Calculated properties

formula & space group & system & lab value & method & remark & formation enthalpy [eV atom⁻¹] \\
\hline
beta-GaS & P63/mmc, No. 194 & - & formation enthalpy = -196 kJ/mol & r2SCAN+rVV10 & - & -0.77 \\
Ta5Si1.5Ge1.5 & I4/mcm, No. 140 & chemically disordered alloy & - & r2SCAN & - & -0.54 \\
(Al0.75As0.25)2O3 & R-3c, No. 167 & chemically disordered alloy & - & r2SCAN & The cell didn't keep the structure that is given, since its atoms moved up to 2.2 Å from their sites, so its values are those of a distorted form & -2.61 \\
Al1.25Y0.75O3 & R-3c & random alloy & - & r2SCAN & The cell didn't keep the structure that is given, since its atoms moved up to 1.3 Å from their sites, so its values are those of a distorted form & -3.38 \\
(V0.25Ga0.75)2O3 & R-3c, No. 167 & chemically disordered alloy & - & r2SCAN+U & - & -2.23 \\
BeZnSi2As4 & I-4 & - & - & r2SCAN & - & -0.28 \\
Mg0.938V0.062S & Fm-3m & random alloy & - & r2SCAN & - & -1.65 \\
Ba7Ir6O19 & C2/m & - & - & r2SCAN & - & -1.90 \\
trigonal SiC & P3m1, No. 156 & - & SiC (phase not stated): formation enthalpy = -65.3 kJ/mol (298 K, marked uncertain) & r2SCAN & - & -0.30 \\
(Gd0.125Y0.875)2Ti2O7 & Fd-3m, No. 227 & chemically disordered alloy & - & r2SCAN & - & -3.64 \\
In0.5Al1.5O3 & R-3c & random alloy & - & r2SCAN & - & -2.85 \\
CaNi3 & R-3m & - & - & r2SCAN & - & -0.12 \\
HfS0.481Se1.519 & P-3m1 & random alloy & - & r2SCAN+rVV10 & - & -1.61 \\
rhombohedral perovskite BiAlO3 & - & - & - & r2SCAN & - & -2.26 \\
rhombohedral NaTlSn2F6 & R3, No. 146 & - & - & r2SCAN+rVV10 & - & -2.43 \\
cubic Ba2Ir3O9 & I23, No. 197 & - & - & r2SCAN & - & -1.59 \\
kesterite Cu2ZnGeTe4 & - & - & - & r2SCAN+rVV10 & - & -0.21 \\
W0.65Pt0.35Se2 & P63/mmc, No. 194 & chemically disordered alloy & - & r2SCAN+rVV10 & The cell didn't keep the structure that is given, since its atoms moved up to 1.4 Å from their sites, so its values are those of a distorted form & -0.38 \\
Sr3V1.75Ti0.25O7 & I4/mmm, No. 139 & chemically disordered alloy & - & r2SCAN+U & - & -3.04 \\
chalcopyrite CuInS2 & - & - & formation enthalpy = -222 kJ/mol (give or take 0.034, from 902 to 1,110 K, by Knudsen-cell mass spectrometry) & r2SCAN & - & -0.64 \\
monoclinic GaAsS4 & P21/c, No. 14 & - & - & r2SCAN+rVV10 & - & -0.34 \\
orthorhombic ZrCoP & Pnma, No. 62 & - & - & r2SCAN & - & -1.14 \\
monoclinic Sn2TeSe6 & C2/m, No. 12 & - & - & r2SCAN+rVV10 & - & -0.29 \\
CuSc0.367Ga0.633O2 & R-3m, No. 166 & chemically disordered alloy & - & r2SCAN & - & -1.88 \\